DFT-r2SCAN run on PrNi2Pt3 intermetallic in P6/mmm, no. 191 finished: crystallographic density D_x = 13.99 g/cm³, energy above the convex hull of competing phases = -15 meV/atom, DOS at E_F = 0.79 per eV per atom
DFT-HSE06 run on perovskite cadmium metastannate finished: computed bandgap = 2.57 eV [experimental value: optical gap = 3.0 eV (at an unstated temperature)]
r2SCAN+D4 run on discandium carbide in P-3m1, no. 164 finished: E_f = -0.56 eV/atom
DFT-r2SCAN run on LaMoO4 in P21/c finished: cell volume per atom = 13.4 A^3/atom
r2SCAN+rVV10 run on titanium vanadium carbide (Ti2V2C3) in R-3m, no. 166, (10-17) facet finished: surface formation energy = 2.38 J m⁻²
PET-MAD run on iridium silicide (Ir3Si2) in P-3m1, no. 164, temperature: 1600 finished: thermal expansion anisotropy (α_max − α_min along the cell axes) from 300 K to 1600 K in MD with a universal potential = 2.3 ppm/°C
HSEsol run on PbMg3Cd8Zn4Te16 in I-4, no. 82 finished: computed bandgap = 1.14 eV
r2SCAN+rVV10 run on ordered In0.5Ga0.5Sb in I-42d, no. 122 finished: rigidity modulus = 28 GPa, modulus of elasticity in tension = 71 GPa
vdW-DF3-opt2 run on tetradymite (Bi2Te2S) in R-3m, no. 166 finished: E_f = -0.30 eV/atom
DFT-HSE06 run on NaGeN in P63mc finished: computed min. direct gap = 3.01 eV, computed band gap with SOC = 2.66 eV
the study of adsorption in HSE06+D4 (starting from r2SCAN's structures) run on potassium bismuth oxide (K4Bi2O5) in P-1, no. 2, (01-1) facet (remark: at this coverage) finished: hydrogen adsorption energy E_ads at the HSE06-D4 level = 0.35 eV
DFT-HSE06 run on manganese tungstate in P2/c, no. 13 finished: computed bandgap = 3.09 eV